Q: What does MS2 give for Ti2NbHfO8 (space group Cmm2) (remark: doubtful: it includes the strain energy of another functional's geometry)?
A: The formation energy is -3.20 eV per atom.

In the lab, TeO2 (P42/mnm) shows a volume of 14.50 Å³/atom (diffraction).
Task: estimate the MACE-MPA-0 (machine-learned potential) result for rutile-type tellurium dioxide.
Answer: volume 15.0 Å³ per atom

Task: estimate the PBE result for LaFeAl2O6 (space group Fm-3m) (remark: not the ground state; doubtful).
Answer: density of states within about 0.2 eV of the Fermi level 0.223 states/eV per atom and spin polarisation near the Fermi level -71.25 %

Q: What does r2SCAN give for selenospinel Rh2CuSe4 (under an applied pressure of 5 GPa)?
A: The density of states within about 0.4 eV of the Fermi level is 0.424 states/eV per atom.

Task: estimate the PBEsol result for PdPtSi (space group F-43m) (at the lattice parameters of PtCoSi).
Answer: density of states within about 0.2 eV of the Fermi level 0.398 states/eV per atom, mean Fermi velocity 6.799 10⁵ m/s, shear modulus (Hill average) 70.35 GPa, Young's modulus (Hill average) 197.9 GPa, elastic constant C11 435.8 GPa and elastic constant C12 312.7 GPa

Q: What does PBE+U give for VZn2As2O9 (space group I4cm)?
A: The formation energy is -1.88 eV per atom.

Q: What does PBE give for In2TeS (space group R-3m)?
A: The formation energy is -0.32 eV per atom.

Task: estimate the PBE0@PBE result for SnGeS4 (space group I-4) (+2.4% [100] uniaxial strain).
Answer: theoretical band gap 3.80 eV

Q: What does vdW-DF-C09 give for SnGeS2 (space group Cc)?
A: The hole mass (harmonic mean over directions) is 0.326 m_e and the energy relative to the Pmn21 order is -1.492 meV/atom.

Q: What does optB88-vdW give for VSn2Se3Te3 (space group P3m1)?
A: The formation energy is -0.25 eV per atom.

Q: What does PBE+SOC give for L12 LaSn3 (space group Pm-3m)?
A: The mean Fermi velocity is 5.477 10⁵ m/s.

Q: What does Tersoff (force field) give for GeSi5 (space group P3m1) (-2% [0001] uniaxial strain)?
A: The volume is 20.2 Å³ per atom.

Q: What does SevenNet-l3i5 (machine-learned potential) give for LaAs3O9 (space group C2221)?
A: The formation energy is -1.66 eV per atom.

Q: What does PBE give for PbTiSr2O6 (space group P4/mmm) (at the lattice parameters of Ba2TiPbO6)?
A: The mean distance to the nearest neighbour is 2.190 Å and the mean distance from the Sr site to its 12 nearest neighbours is 2.962 Å.

Task: estimate the r2SCAN result for Pb4SSe3 (space group P4/mmm).
Answer: volume 28.8 Å³ per atom

Task: estimate the PBEsol result for Pb6PAs3 (space group R-3m) (+0.5% isotropic strain within the (0001) plane).
Answer: energy relative to the unstrained cell 0.162 meV/atom and mean in-plane stress, positive in tension 0.191 GPa

As measured, Al2O3 (corundum, R-3c) has a formation enthalpy of -1675.7 kJ/mol (single crystal, 298.15 K, combustion calorimetry).
Task: estimate the MACE-MPA-0 (machine-learned potential) result for theta-Al2O3 (space group C2/m).
Answer: formation energy -3.16 eV per atom

Task: estimate the HSE06 result for In2TeSe (space group P-6m2) (+3% isotropic strain within the (0001) plane).
Answer: theoretical band gap 0.16 eV

Experimentally, CsLiMoO4 (F-43m) has a highest zone-centre phonon of 925 cm⁻¹ (single crystal, stimulated Raman scattering).
Task: estimate the SevenNet-l3i5 (machine-learned potential) result for cubic cesium lithium molybdate (remark: without LO-TO splitting).
Answer: highest zone-center phonon 905 cm⁻¹

Q: What does PBE give for AlRuY2O6 (space group Fm-3m)?
A: The magnetic moment is 0.09 μB per atom.

Task: estimate the HSE06@PBE result for NbTaLi2O6 (space group R-3) (+3% isotropic strain within the (0001) plane).
Answer: theoretical band gap 4.60 eV

Q: What does PBEsol give for Ca2Rb2AsSb (space group P4mm)?
A: The lowest optical phonon at the zone centre (negative if imaginary) is 41.61 cm⁻¹, the mean electronic relative permittivity is 6.154 and the long-wavelength refractive index (mean over directions) is 2.481.

Q: What does PBE give for LiCo3Fe3Ge4 (space group R3m) (-0.5% biaxial strain in the (11-20) plane)?
A: The density of states within about 0.4 eV of the Fermi level is 0.841 states/eV per atom, the spin polarisation near the Fermi level is -37.07 %, the largest spin moment on one atom is 1.895 μB, the energy relative to the unstrained cell is 0.573 meV/atom and the mean in-plane stress, positive in tension is -1.484 GPa.

Q: What does MS2 give for w-aluminum nitride?
A: The hole mass (harmonic mean over directions) is 0.648 m_e.

Q: What does r2SCAN give for MnPdMgO4 (space group Imma)?
A: The magnetic moment is 0.00 μB per atom.

Task: estimate the LDA result for VTa3O10 (space group Pm) (under an applied pressure of 12 GPa).
Answer: volume 11.7 Å³ per atom

Task: estimate the EAM (force field) result for CuNi2Co (space group P2/m) (-1.2% isotropic strain within the (010) plane).
Answer: volume 11.0 Å³ per atom

Q: What does SevenNet-l3i5 (machine-learned potential) give for SnSiC2 (space group P3m1)?
A: The bulk modulus is 179 GPa.

Experimentally, MoN (hexagonal) has a density of 9.2 g/cm³ (298 K).
Q: What does LDA give for NiAs-type molybdenum mononitride (space group P63/mmc)?
A: The density is 9.379 g/cm³, the mean distance to the nearest neighbour is 2.144 Å, the lattice constant a is 2.885 Å, the lattice constant c is 5.401 Å and the mean distance from the Mo site to its 6 nearest neighbours is 2.144 Å.

Q: What does PBEsol give for a 2D sheet of titanium disulfide (at the lattice parameters of HfS2)?
A: The electron affinity is 5.76 eV.

Measurements on HfTiO4 (Pbcn) at ambient pressure find a density of 7.21 g/cm³.
Q: What does PBE give for hafnium titanate (space group Pmmn) (under an applied pressure of 5 GPa)?
A: The lattice constant a is 3.458 Å, the lattice constant b is 3.499 Å, the lattice constant c is 10.29 Å, the density is 7.744 g/cm³, the mean distance to the nearest neighbour is 1.980 Å and the shortest distance from Ti to its first shell of neighbours is 1.942 Å.

In the lab, FePt (P4/mmm) shows a volume of 13.70 Å³/atom (diffraction).
Task: estimate the PBEsol result for iron platinum (space group R-3m).
Answer: volume 13.6 Å³ per atom